DFT results

* BeO₃Si (space group Ibam, no. 72): hybrid DFT (HSE06) calculated least direct gap 7.73 eV
* Bi₄Cu₃La₃ (space group I-43d, no. 220): DFT (PBE) calculated least direct gap 0.38 eV
* Pt₂RbSe₃ (space group R-3m, no. 166): HSEsol calculated least direct gap 1.75 eV, density 7.46 g/cm³, energy above competing phases -43 meV/atom
* NbIBr3 (space group Immm): hybrid DFT (HSE06) calculated least direct gap 1.80 eV
* Cs10Fe2O3Se5 (space group P-3m1): r2SCAN+rVV10 calculated least direct gap 2.38 eV
* AlMn₂O₆Os (space group R3, no. 146): r2SCAN+U calculated least direct gap 1.16 eV
* AsLaMnO₆ (space group P312, no. 149): hybrid DFT (HSE06) calculated least direct gap 4.43 eV
* AgNO₂ (space group Imm2, no. 44): hybrid DFT (HSE06) calculated least direct gap 3.26 eV
* AlCaCsF₆ (space group F-43m, no. 216): hybrid DFT (HSE06) calculated least direct gap 9.47 eV, density 3.61 g/cm³
* β-MnNaO₂: r2SCAN+rVV10 calculated least direct gap 1.60 eV
* B₂LuO₆Sc (space group R-3c, no. 167): DFT (PBE) calculated least direct gap 4.51 eV
* FNaO₂Ti (space group Pnma, no. 62): DFT (r2SCAN) calculated least direct gap 1.84 eV
* rhombohedral LaAlO3 (space group R-3c): hybrid DFT (HSE06) calculated least direct gap 5.37 eV [experiment: band gap = 5.6 eV (single crystal, optical measurement)]
* Ba2BeBiN (space group Cmcm): DFT (r2SCAN) calculated least direct gap 1.20 eV
* BaO₂Sr (space group P4/mmm, no. 123): DFT (r2SCAN) calculated least direct gap 2.22 eV
* LiBiO2 (space group Fdd2): hybrid DFT (HSE06) calculated least direct gap 2.23 eV
* AcLaMo₂N₆ (space group R3, no. 146): hybrid DFT (HSE06) calculated least direct gap 2.21 eV
* AgCl₆TeTl (space group P312, no. 149): hybrid DFT (HSE06) calculated least direct gap 3.23 eV
* AuRb₃Sn₄ (space group Pmmn, no. 59): hybrid DFT (HSE06) calculated least direct gap 1.22 eV
* B₂O₃ (space group C2, no. 5): DFT (r2SCAN) calculated least direct gap 6.35 eV
* MoN₂Si (space group I-42d, no. 122): r2SCANh calculated least direct gap 0.55 eV, density 5.75 g/cm³, energy above competing phases 511 meV/atom
* Fe₂N₄Na₃ (space group P-1, no. 2): DFT (r2SCAN) calculated least direct gap 0.72 eV
* TlOH (space group R-3m): hybrid DFT (HSE06) calculated least direct gap 1.49 eV
* CuNaSe (space group P4/nmm, no. 129): r2SCANh calculated least direct gap 1.23 eV, density 4.90 g/cm³, energy above competing phases 12 meV/atom
* BiOF (space group P42/m): hybrid DFT (HSE06) calculated least direct gap 4.27 eV, density 7.20 g/cm³, energy above competing phases 68 meV/atom [experiment: BiOF (P4/nmm): band gap = 3.93 eV (powder, diffuse reflectance); BiOF (zavaritskite, P4/nmm): density = 9.21 g/cm³ (from X-ray cell)]
* AgTeI (space group P4122): hybrid DFT (HSE06) calculated least direct gap 1.45 eV
* H₂O₂V (space group P-3m1, no. 164): DFT (r2SCAN) calculated least direct gap 1.34 eV
* Al₃FeO₆ (space group Pna2₁, no. 33): r2SCAN+U calculated least direct gap 3.12 eV
* K₃Mg₂O₆Sb (space group C2/m, no. 12): hybrid DFT (HSE06) calculated least direct gap 5.22 eV
* tetragonal LaOCl (space group P4/nmm): r2SCANh calculated least direct gap 5.48 eV, density 5.38 g/cm³, energy above competing phases -211 meV/atom [experiment: density = 5.41 g/cm³ (PbFCl type, X-ray density from lattice constants, X-ray diffraction)]
* Sr2CoO2Br2 (space group I4/mmm): DFT (r2SCAN) calculated least direct gap 1.53 eV
* AuGaTe₂ (space group I-42m, no. 121): hybrid DFT (HSE06) calculated least direct gap 1.24 eV